* Cu2ZrTeI4 in I4/m: r²SCAN+rVV10 atomic volume 30.8 Å^3/atom
* MnCrTe2Cl in R3m: r²SCAN+rVV10 atomic volume 25.1 Å^3/atom
* rutile rhenium dioxide: r2SCAN atomic volume 10.8 Å^3/atom [experiment: ReO2 (Pbcn): volume 10.41 Å³/atom (diffraction)]
* Th₂Ru₆C₅ in P4/mbm: r2SCAN atomic volume 13.3 Å^3/atom [experiment: volume 13.37 Å³/atom (diffraction)]